First-principles data

- Sc2RuNi [P4/mmm], at 20 GPa: DFT (PBEsol) (remark: without LO-TO splitting) maximum zone-center phonon frequency (no LO-TO splitting) 373 cm⁻¹
- MoCr5 [C2/m]: PET-OMat-S (machine-learned potential) (remark: without LO-TO splitting) maximum zone-center phonon frequency (no LO-TO splitting) 330 cm⁻¹
- chalcopyrite MgGeP<sub>2</sub>, +1.6% uniaxial strain along [001]: r2SCAN+D3(BJ) (remark: without LO-TO splitting) maximum zone-center phonon frequency (no LO-TO splitting) 396 cm⁻¹
- ordered RhCd<sub>0.5</sub>Hg<sub>1.5</sub> [Cmmm], +3% uniaxial strain along [010]: r2SCAN meta-GGA (remark: without LO-TO splitting) maximum zone-center phonon frequency (no LO-TO splitting) 159 cm⁻¹
- NbInSn [Cmcm], on the lattice of ZrInSn: SevenNet-0 (machine-learned potential) (remark: without LO-TO splitting) maximum zone-center phonon frequency (no LO-TO splitting) 187 cm⁻¹
- SbAlPAs [R3m]: DFT (PBEsol) (remark: without LO-TO splitting) maximum zone-center phonon frequency (no LO-TO splitting) 395 cm⁻¹
- ferroelectric LiNbO<sub>3</sub>, -1% biaxial strain in the (11-20) plane: r2SCAN meta-GGA (remark: without LO-TO splitting) maximum zone-center phonon frequency (no LO-TO splitting) 894 cm⁻¹ [observed: unstrained LiNbO3 (R-3): highest zone-centre phonon = 738 cm⁻¹ (powder, Raman scattering)]
- ordered Y<sub>2</sub>Hf<sub>0.5</sub>Zr<sub>0.5</sub>Zn<sub>3</sub> [C2/m]: SevenNet-l3i5 (machine-learned potential) (remark: without LO-TO splitting) maximum zone-center phonon frequency (no LO-TO splitting) 172 cm⁻¹
- SnHgAu2SSe3 [Cm, monoclinic]: DFT (PBEsol) (remark: without LO-TO splitting) maximum zone-center phonon frequency (no LO-TO splitting) 298 cm⁻¹
- V<sub>2</sub>NiCu [P4/mmm]: MACE-MPA-0 (machine-learned potential) (remark: without LO-TO splitting) maximum zone-center phonon frequency (no LO-TO splitting) 233 cm⁻¹
- FeAuF<sub>6</sub> [R-3], +1.6% biaxial strain in the (10-10) plane: HSE06 hybrid DFT (remark: without LO-TO splitting) maximum zone-center phonon frequency (no LO-TO splitting) 586 cm⁻¹
- IrNi<sub>2</sub>MgB [P4/mmm]: HSE06 hybrid DFT (remark: without LO-TO splitting) maximum zone-center phonon frequency (no LO-TO splitting) 729 cm⁻¹
- ZrSn<sub>2</sub>S<sub>3</sub>Se<sub>3</sub> [P3m1], -0.5% biaxial strain in the (0001) plane: r2SCAN+D3(BJ) (remark: without LO-TO splitting) maximum zone-center phonon frequency (no LO-TO splitting) 336 cm⁻¹
- CoGe2 [Cmce], +1.8% shear strain between [001] and [100]: CHGNet 0.3.0 (machine-learned potential) (remark: without LO-TO splitting) maximum zone-center phonon frequency (no LO-TO splitting) 170 cm⁻¹
- GeSn<sub>6</sub>C [P3m1]: PET-MAD-S 1.6 (machine-learned potential) (remark: without LO-TO splitting) maximum zone-center phonon frequency (no LO-TO splitting) 539 cm⁻¹
- rhombohedral V<sub>2</sub>O<sub>3</sub>, -2% biaxial strain in the (11-20) plane: DFT (PBEsol) (remark: without LO-TO splitting) maximum zone-center phonon frequency (no LO-TO splitting) 660 cm⁻¹
- ordered Mg<sub>0.5</sub>Cd<sub>0.25</sub>Zn<sub>0.25</sub>O [Cm], -0.5% biaxial strain in the (001) plane: DFT (PBEsol) (remark: without LO-TO splitting) maximum zone-center phonon frequency (no LO-TO splitting) 562 cm⁻¹
- Cs2TlTaSe4 [I-42m]: rev-vdW-DF2 (remark: without LO-TO splitting) maximum zone-center phonon frequency (no LO-TO splitting) 266 cm⁻¹
- InGaBAlAs<sub>4</sub> [Pm]: r2SCAN meta-GGA (remark: without LO-TO splitting) maximum zone-center phonon frequency (no LO-TO splitting) 555 cm⁻¹
- fct CoPt: HSEsol (remark: doubtful: the cell isn't fully relaxed; without LO-TO splitting) maximum zone-center phonon frequency (no LO-TO splitting) 220 cm⁻¹
- B19 TiAu [Pmma], -3% biaxial strain in the (100) plane: PET-OMat-S (machine-learned potential) (remark: without LO-TO splitting) maximum zone-center phonon frequency (no LO-TO splitting) 230 cm⁻¹
- NiPdSn [I4/mmm]: r2SCAN meta-GGA (remark: without LO-TO splitting) maximum zone-center phonon frequency (no LO-TO splitting) 220 cm⁻¹
- ZrMnCoGe [F-43m], +3% biaxial strain in the (001) plane: r2SCAN meta-GGA (remark: without LO-TO splitting) maximum zone-center phonon frequency (no LO-TO splitting) 261 cm⁻¹
- MgZn<sub>2</sub>SeTe<sub>2</sub> [Imm2], +6.75% shear strain between [100] and [010]: r2SCAN meta-GGA (remark: without LO-TO splitting) maximum zone-center phonon frequency (no LO-TO splitting) 272 cm⁻¹